SmMnGe [P4/nmm], on the lattice of SmMnSi by PBEsol+DMFT (remark: 4f levels left out) -> calculated band gap 0.00 eV
VPt2SSe5 [P3m1], spins alternating (0001) planes by HSE06 -> calculated band gap 0.00 eV
Sm2CN2O2 [#164] by HSE06 (remark: doubtful) -> calculated band gap 3.20 eV
TaNb2SiC4 [P3m1], P3m1 order with 10% unlike pairs by r2SCAN -> calculated band gap 0.00 eV
chalcopyrite AgAlSe2, (001)-plane biaxial strain: -1% by DD-RSH-CAM -> calculated band gap 2.69 eV [measured: unstrained AgAlSe2 (I-42d): band gap 2.55 eV]
C3H20N4S10 [#42] by rVV10 -> calculated band gap 1.42 eV
Ru4AuGa5 [#123] by HISS -> calculated band gap 0.00 eV
Zn2InSb2 [#139] by HSEsol+SOC -> calculated band gap 0.00 eV
C2H6Mg [P21/c] by TASK -> calculated band gap 5.64 eV
ordered In0.625Ga0.375Se [#156] by HSE06@PBE -> calculated band gap 1.10 eV
ordered Ta0.5Nb0.5Pd2 [#65], +2% biaxial strain in (001), no Poisson relaxation by HSE06 -> calculated band gap 0.00 eV
SeO2 [#26], (010)-plane biaxial strain: +1% by GAM -> calculated band gap 3.71 eV
CsAlS2 [#71], under 8 GPa pressure by HSE06 -> calculated band gap 3.92 eV
Sr2MgTe3 [P-3m1], P3m1 order with 33% unlike pairs by HSE06 -> calculated band gap 2.41 eV
BaFeS2O8 [#164], uniaxial [0001] strain of -1.5% by r2SCAN0 -> calculated band gap 5.22 eV
HfGa2-type TiAl2, +3% biaxial strain in (001), no Poisson relaxation by vdW-DF2 -> calculated band gap 0.00 eV
C18H10Br2N2O4 [#14] by HSE06+D3(BJ) -> calculated band gap 2.35 eV
Ba2Bi2O7 [#74] by r2SCAN -> calculated band gap 0.54 eV
InGa3Al4N2P6 [#8], shear strain of +1.2% between the [100] and [010] directions by WC -> calculated band gap 0.00 eV
HfWS2Se2 [#8] by HSE12s -> calculated band gap 0.00 eV
ordered Ta0.5Nb0.5Co2 [#164] by r2SCAN+rVV10 -> calculated band gap 0.00 eV
WSi8 [#139] by HSE06 -> calculated band gap 0.00 eV
Ti2MoSiGe5 [C2] by HSE06 -> calculated band gap 0.00 eV
SnZnSeTe [#186] by r2SCANh -> calculated band gap 1.09 eV